Calculations on Zn3SSeTe [Cm, No. 8] with SevenNet-0 (machine-learned potential) yield a VRH shear modulus G of 18.18 GPa, a Hill Young's modulus EH of 49.18 GPa, a Poisson's ratio (Hill) of 0.353, a polycrystalline longitudinal sound velocity of 4.019 km/s, a shear sound speed (polycrystalline) of 1.916 km/s and a Debye temperature from elastic wave velocities of 221.5 K. Calculations on V3CN2 [Amm2, No. 38] with PBEsol yield an incompressibility of 297 GPa. Calculations on solid hydrogen peroxide (HO) (under 6 GPa) with MGGAC yield a computed lowest direct band-gap energy E_dir of 6.120 eV. With HSE06, we obtain for BeTe (beryllium telluride) [P42/mnm, No. 136] a computed electronic band gap of 2.69 eV. Experiment gives BeTe (zincblende, F-43m) a band gap of 2.7 eV. Calculations on FeAsTe [P21/c] (-3% uniaxial strain along [010]) with PBEsol yield a softest optical mode frequency at q = 0 (negative if unstable) of 100.6 cm^-1. Calculations on ZnRh2Sc2 [Immm, No. 71] with MS-PBEl (remark: doubtful: it includes the strain energy of another functional's geometry) yield an E_form of -0.78 eV atom⁻¹. Calculations on Hf2W3 [R-3m] (on the lattice of Ti2W3) with r2SCAN yield a softest optical mode frequency at q = 0 (negative if unstable) of 137.3 cm^-1. Calculations on BaTa2O6 (barium metatantalate) [P-31m, No. 162] (under biaxial strain of +0.8% in the (0001) plane) with r2SCAN yield a length of lattice vector a of 5.404 angstrom, a c-axis lattice parameter of 5.626 angstrom, a ρ of 6.947 g/cc, an average nearest-neighbor distance of 2.079 angstrom, a minimum first-shell distance around Ta of 1.998 angstrom and a longest Ta bond length in the first coordination shell of 1.998 angstrom. When unstrained BaTa2O6 (hexagonal, P6/mmm) is measured, the density is 7.65 g/cm³ (experimental density). Calculations on AlGa2P3 [P3m1, No. 156] with TASK yield a computed lowest direct band-gap energy E_dir of 2.960 eV. With WC, we obtain for NaMgAs [F-43m] an E_form of -0.58 eV atom⁻¹. Calculations on CuLa2 [P-3m1, No. 164] with HSE06 yield a computed electronic band gap of 0.00 eV. Calculations on Be3CdSe2Te2 [Fmm2] with MACE-MPA-0 (machine-learned potential) yield an incompressibility of 64 GPa. With HISS, we obtain for Al2Ti [Pmmn, No. 59] a computed electronic band gap of 0.00 eV. Calculations on Bi2Se3 (bismuth selenide) [P21/m, No. 11] with HSE06 yield a computed electronic band gap of 1.53 eV. Measurements on Bi2Se3 (tetradymite, R-3m) find a band gap of 0.27 eV (298 K). With HSE06+D3, we obtain for In2SSe2 [R-3m, No. 166] a computed lowest direct band-gap energy E_dir of 1.402 eV. Calculations on InTlRb2Br4 [P2/m, No. 10] with HSE06 yield a computed electronic band gap of 3.50 eV.